Calculated properties

BiSc3O6 (space group R-3, No. 148), R3-type order, 12% pairs of dissimilar atoms by GGA-PBEsol -> density 5.829 g/cm³, mean distance to the nearest neighbour 2.086 Å, lattice constant a 5.492 Å, lattice constant c 28.78 Å
TiHfMn2O6 (space group R3, No. 146), under biaxial strain of +0.5% in the (0001) plane by GGA-PBEsol -> net moment 0.0 μB/atom
Rb2O6IBr (space group R3m, No. 160), under biaxial strain of +1% in the (10-10) plane by LDA -> volume 17 Å³/atom
WMoAl10 (space group P312), +3.38% shear strain between [11-20] and [1-100] by EAM (force field) -> energy relative to the unstrained cell 1.380 meV/atom, shear stress 0.781 GPa
In (space group P6_3/mmc, No. 194) by GGA-PBEsol -> volume 26 Å³/atom; vs experiment: In (I4/mmm): volume 26.14 Å³/atom (diffraction)
PbCu2O2 (space group C2/c, No. 15), (010) biaxial strain, ε_∥ = -2.25%, ε_⊥ = 0 by r²SCAN -> energy relative to the unstrained cell 8.777 meV/atom, mean in-plane stress, positive in tension -4.000 GPa
NiRhMnGe (space group F-43m, No. 216) by GGA-PBE -> net moment 1.0 μB/atom
β-AlCo, +1% uniaxial strain parallel to [111] by EAM (force field) (remark: without LO-TO splitting) -> top optical phonon 375 cm-1
Zn3Cd2Mg3Te8 (space group Cmm2, No. 35) by PET-OMat-S (machine-learned potential) -> energy of formation -0.6 eV/atom
2H-Ag by GFN1-xTB (tight binding) -> volume 19 Å³/atom; vs experiment: volume 17.81 Å³/atom (diffraction)
Ru3FeNi4 (space group R-3m, No. 166) by CHGNet 0.3.0 (machine-learned potential) -> volume 12 Å³/atom
AlGaB2Sb4 (space group Pmm2, No. 25) by LDA -> volume 23 Å³/atom